DFT results

| Crystal | Symmetry | Method | Result | measured |
|---|---|---|---|---|
| trigonal magnesium zinc tantalum oxide (Mg2Zn2Ta2O9) | P-3c1 | hybrid DFT (HSE06) | calculated VBM–CBM gap 4.98 eV | - |
| TaO2(OH) | Ima2 | r²SCAN+rVV10 | E_nonpolar − E_polar 12.5 meV/atom; energy barrier for polarization reversal 12.5 meV/atom | - |
| antiperovskite La3InN | Pm-3m | r²SCAN+rVV10 | calculated VBM–CBM gap 0.00 eV | - |
| tetragonal niobium nickel phosphide (Nb4NiP) | P4/mcc | r²SCAN+rVV10 | current spin polarization (I_maj − I_min)/(I_maj + I_min) 0.0 %; root mean square Fermi velocity 2.64 10⁵ m/s; min. plasma freq. over all directions 2.65 eV; ρ0λ 16.1 10⁻¹⁶ Ω m²; ρλ along the best axis 12.0 10⁻¹⁶ Ω m²; ρλ along the worst axis 19.5 10⁻¹⁶ Ω m² | - |
| Cs2TiTe2S | Cmc21 | the learned potential PET-MAD, at its own relaxed structure and not DFT's | mean atomic volume of the MLFF-optimized structure 40.72 Å³ per atom; E_f (MLIP energies, MLIP-relaxed geometries) -1.302 eV per atom; formation energy with respect to competing phases, with relaxations and energies from the same ML interatomic potential 37 meV/atom | - |
| trigonal Ba-Yb-Pt compound Ba2YbPt2 | P-3m1 | DFT (r2SCAN) | mean atomic volume 36.9 Å³ per atom | - |
| ThCr2Si2-type BaPd2As2 | - | r²SCAN, from the optical spectrum | Drude plasma energy ħω_p 4.76 eV | - |
| trigonal LiAs2O3I | P321 | r²SCAN+rVV10 | crystal density 4.23 g/cm^3; E_compound − E_competing phases 50 meV/atom; energy of cohesion 3.84 eV per atom | - |
| TiS2 | R-3m | r²SCAN+rVV10 | mean atomic volume 21.2 Å³ per atom | TiS2 (C2/m): volume = 39.12 Å³/atom (diffraction) |
| rhombohedral zinc scandium gallium oxide (Zn3ScGaO6) | R3m | GW (G₀W₀@r²SCAN) | calculated VBM–CBM gap 3.89 eV | - |
| monoclinic potassium silver selenide (KAg3Se2) | C2/m | r²SCAN+rVV10 | largest principal effective mass of holes 6.31 m₀; energy separation between the highest and second-highest valence bands at the VBM k-point 0.38 eV; minimum energy separation to the next conduction band for states near the CBM 1.24 eV; minimum splitting between the top two valence bands near the VBM 0.03 eV; average effective mass of the heavier carrier 0.75 m₀; contrast between electron and hole directions 11.5 | - |
| monoclinic Rb2(CO2)2(C2O4) | C2/m | hybrid DFT (HSE06) | mean atomic volume 18.4 Å³ per atom | - |
| tetragonal sodium magnesium arsenide (NaMgAs) | P4/nmm | DD-RSH-CAM with spin-orbit coupling | calculated VBM–CBM gap 2.04 eV | - |
| NaOH | Cmc21 | DFT-PBEsol | mean atomic volume 9.5 Å³ per atom | NaOH (P21/m): volume = 10.98 Å³/atom (diffraction) |
| hexagonal Na3HTe | P63/mmc | the Bethe-Salpeter equation (on r²SCAN's bands) | S1 exciton binding energy (BSE) 0.369 eV; first bright exciton energy above S1 0.000 meV; total oscillator strength of the first bright excitonic transition 4.09 per nm³; lowest bright exciton oscillator strength for optimally polarised light 12.3 per nm³; E(S1) − E(T1) 183.0 meV | - |
| orthorhombic Li-Sr-Bi compound LiSrBi | Pnma | hybrid DFT (HSE06) | calculated Eg^dir 1.04 eV | - |
| rhombohedral calcium gallium arsenide (CaGa2As2) | R-3m | hybrid DFT (HSE06) | mean atomic volume 23.1 Å³ per atom | - |
| YAgTe2 | P-421m | HSE06+D3 | net magnetic moment μ 0.00 μ_B/atom | - |
| cubic Li-Lu-Tl compound LiLuTl2 | Fm-3m | PBEsol with the coupling to phonons | electronic specific heat coefficient γ 2.71 mJ/(mol K²) | - |
| LiMgP | P4/nmm | DFT (r2SCAN) | formation energy per atom -0.75 eV per atom | - |
| BiHF6 | P-1 | r²SCAN+rVV10 | calculated Eg^dir 2.16 eV | - |
| Pd2BrCl3 | P1 | hybrid DFT (HSE06) | calculated Eg^dir 2.24 eV | - |
| rhombohedral Co-Be-Zn compound CoBe3Zn2 | R-3m | DFT-PBEsol | ρph(300 K) along the most conductive axis 7.31 micro-ohm cm; resistivity anisotropy ρ_max/ρ_min 1.56; phonon-limited electrical resistivity at 77 K from the Ziman formula 0.84 micro-ohm cm; temperature coefficient of resistivity (TCR) due to electron-phonon scattering at 300 K 0.43 % per K; τ_Drude(300 K) 20.1 fs; ħω_p (PBEsol) 5.03 eV | - |
| cubic Re-Tc compound Re3Tc | Pm-3m | derived from r²SCAN and from Eliashberg theory (on PBEsol's linear response) | thermodynamic critical field Hc at 0 K 179 mT | - |
| 2H-LiNbS2 | P63/mmc | DFT (r2SCAN) | constant-volume dP/dT at 300 K calculated with the r2SCAN functional 3.10 MPa/K | - |
| cubic indium phosphide | F-43m | derived from G₀W₀@r²SCAN | calculated fundamental band gap from G₀W₀ 1.45 eV | band gap = 1.35 eV (300 K) |
| orthorhombic TlF (thallium fluoride) | Imm2 | hybrid DFT (HSE06) | calculated Eg^dir 3.56 eV | - |
| hexagonal lanthanum gold oxide (LaAuO2) | P63/mmc | DFT (r2SCAN) | optical dielectric constant 4.74; lowest optical phonon frequency 17 cm^-1; maximum phonon frequency ω_max 655 cm^-1 | - |
| orthorhombic calcium mercury tin oxide (CaHgSn2O6) | Pmn21 | DFT (r2SCAN) | min ω_opt(Γ) 58 cm^-1; maximum phonon frequency ω_max at the Gamma point (no NAC) 720 cm^-1 | - |
| LiMg2In3 | Pmma | DFT-PBEsol | net magnetic moment μ 0.00 μ_B/atom | - |
| BaTiSi2O7 | P4bm | hybrid DFT (HSE06) | calculated VBM–CBM gap 5.25 eV | - |
| 1T-NbTe2 | P-3m1 | r²SCAN, from the Fermi surface | average unscreened plasma frequency 3.80 eV | - |